BaNiPdSn2 [I-4m2] | r2SCAN meta-GGA | 400–700 nm absorption cross section per volume of a sphere in water in the small-particle limit 24 μm²/μm³ | 700–1350 nm absorption cross section per volume of a sphere in water in the small-particle limit 10 μm²/μm³
Ca3HfTa3N8 [R-3m] | r2SCAN meta-GGA | 5d orbital population per Hf atom (occupied states) 2.1 | centre of gravity of the occupied Hf 5d states with respect to the Fermi energy -4.63 eV | 5d orbital population per Ta atom (occupied states) 2.7 | centre of gravity of the occupied Ta 5d states with respect to the Fermi energy -4.99 eV | 2p orbital population per N atom (occupied states) 4.3 | centre of gravity of the occupied N 2p states with respect to the Fermi energy -4.14 eV
Mo3Se2S4 [P3m1] | r2SCAN+rVV10 | E(VB) − E(VB−1) 0.14 eV
Y5Os4Ge10 [P4/mbm] | r2SCAN meta-GGA | average QTAIM charge of Y 1.71 e | average QTAIM charge of Os -1.17 e | average QTAIM charge of Ge -0.39 e
Na2PtSe2 [Cmc2_1] | r2SCAN meta-GGA | pressure derivative of the band gap 10.4 meV/GPa | computed change in band gap per unit volumetric strain -0.36 eV | computed V(∂Eg^dir/∂V) -0.52 eV | modulus of hydrostatic compression 34.6 GPa
GaAs [P4_2/mnm] | r2SCAN+rVV10 | As 4p-band center vs. VBM (occupied states) -3.03 eV
Ta5Au [Cmmm] | r2SCAN meta-GGA | worst-axis ρ0λ 10.9 ×10⁻¹⁶ Ω m²
Ca2RhPt3Si4 [P-4m2] | r2SCAN meta-GGA | 4d orbital population per Rh atom (occupied states) 8.5 | centre of gravity of the occupied Rh 4d states with respect to the Fermi energy -3.27 eV | 5d orbital population per Pt atom (occupied states) 9.0 | centre of gravity of the occupied Pt 5d states with respect to the Fermi energy -4.60 eV | 3p orbital population per Si atom (occupied states) 3.0 | centre of gravity of the occupied Si 3p states with respect to the Fermi energy -4.10 eV
Ba2ZnZrS5 [Cmc21] | r2SCAN+rVV10 | average Bader volume per Ba atom 25.4 Å^3 | average Bader volume per Zn atom 13.4 Å^3 | average Bader volume per Zr atom 12.8 Å^3 | average Bader volume per S atom 29.1 Å^3
Sr4CuRu3O12 [Im-3m] | r2SCAN meta-GGA | E_form -1.97 eV per atom
Pd2Sc2O7 [Fd-3m] | HSE06 hybrid DFT | computed energy band gap 3.07 eV
Ag2SnF8 [C2/m] | r2SCAN meta-GGA | hole effective mass along the c axis 2.2 m0 | hole eff. mass (b direction) 3.0 m0
YbAu2In4 [P2_1/m] | r2SCAN meta-GGA | real part ε1 of the complex permittivity for 633 nm light -7.6 | absorptive part ε2 of the complex permittivity for 633 nm light 30
UTeS [Pnma] | r2SCAN meta-GGA | principal component of the electric field gradient at the tellurium site -6.37 ×10²¹ V/m² | η of the EFG at Te 0.18 | principal component of the electric field gradient at the sulfur site 0.85 ×10²¹ V/m² | η of the EFG at S 0.16 | S NQCC (absolute value) 1.43 MHz | highest S NQR frequency 0.719 MHz
Zr2NbAl [P4/mmm] | r2SCAN meta-GGA | distance between the nearest zirconium and niobium atoms 2.95 Å | distance between the nearest zirconium and aluminum atoms 2.97 Å
Cu9V4O18Cl2 [P-1] | r2SCAN+U | volume per atom 13.4 Å³/atom; vs experimental value: volume 13.40 Å³/atom (diffraction)
Zn8GaAl2 [C2/m] | r2SCAN meta-GGA | bare Drude plasma energy 10.48 eV | lowest principal unscreened plasma frequency 9.74 eV | lowest-energy plasmon 13.33 eV | plasmonic quality factor −ε1/ε2 at 633 nm 2.8 | solar absorptance at zero transmittance 10 % | visible light transmittance of a 10 nm film 17 %
Tl3NbBr2F6 [P-3m1] | r2SCAN meta-GGA | effective mass of electrons along the crystallographic c axis 18 m0
Li3RuO4 [P2/c] | r2SCAN meta-GGA | C44 68.2 GPa | C55 59.5 GPa | C66 61.3 GPa | C15 22.5 GPa | C25 -17.3 GPa | C35 -2.3 GPa
Pd6GaSb2 [P-62m] | r2SCAN meta-GGA | bare Drude plasma energy 3.84 eV | lowest principal unscreened plasma frequency 3.76 eV | lowest-energy plasmon 14.53 eV | plasmonic quality factor −ε1/ε2 at 633 nm 0.04 | solar absorptance at zero transmittance 41 % | visible light transmittance of a 10 nm film 20 %
Mn2NiAl [I-4m2] | r2SCAN meta-GGA | optical reflectivity R at 450 nm 54 % | optical reflectivity R at 550 nm 49 % | optical reflectivity R at 633 nm 51 % | optical reflectivity R at 650 nm 52 %
Nb2PdSe6 [C2/m] | r2SCAN+rVV10 | PDOS(EF) of palladium 4d orbitals per eV per atom of Pd 0.068 | PDOS(EF) of niobium 4d orbitals per eV per atom of Nb 0.46 | PDOS(EF) of selenium 4p orbitals per eV per atom of Se 0.064
Ni3Pt [I4/mmm] | r2SCAN meta-GGA | bulk modulus B 223 GPa
VO2Te [C2/m] | r2SCAN+U | distance between the nearest vanadium and oxygen atoms 2.07 Å | distance between the nearest oxygen and tellurium atoms 2.20 Å
LaCm4N5 [I4] | r2SCAN meta-GGA | total magnetic moment 28 μB per formula unit | saturation magnetization 1.97 T | spin polarization at the Fermi level 87 %
Sr2Au8Bi [C2/m] | r2SCAN meta-GGA | NN Au–Au separation 2.83 Å | distance between the nearest gold and bismuth atoms 2.95 Å | distance between the nearest strontium and gold atoms 3.18 Å
Re6CoPd [P-6m2] | r2SCAN meta-GGA | average Bader volume per Re atom 14.6 Å^3 | average Bader volume per Co atom 11.0 Å^3 | average Bader volume per Pd atom 14.0 Å^3
TaPt9Cu2 [P4/mmm] | r2SCAN meta-GGA | distance between the nearest platinum and copper atoms 2.70 Å | NN Pt–Pt separation 2.74 Å | distance between the nearest tantalum and platinum atoms 2.76 Å
CaAg2InS4 [I-42m] | r2SCAN meta-GGA | volume per atom 22.1 Å³/atom
TaRh4Zn3 [P4/mmm] | r2SCAN meta-GGA | shear modulus G 90.7 GPa | Young's modulus (Y) 239 GPa | Poisson's ratio ν 0.31 | volumetric mass density 11.8 g cm⁻³ | modulus of hydrostatic compression 215 GPa | Ranganathan–Ostoja-Starzewski anisotropy index 0.37
C12H12CoN8 [P2_1/c] | r2SCAN+rVV10 | C11 26.2 GPa | C12 15.9 GPa | C13 29.8 GPa | C22 33.2 GPa | C23 18.7 GPa | C33 112 GPa
ScMg2Pd2 [C2/m] | r2SCAN meta-GGA | Mg NQCC (absolute value) 1.80 MHz | highest Mg NQR frequency 0.515 MHz | principal component of the electric field gradient at the palladium site -6.10 ×10²¹ V/m² | η of the EFG at Pd 0.56 | Pd NQCC (absolute value) 97.4 MHz | highest Pd NQR frequency 27.7 MHz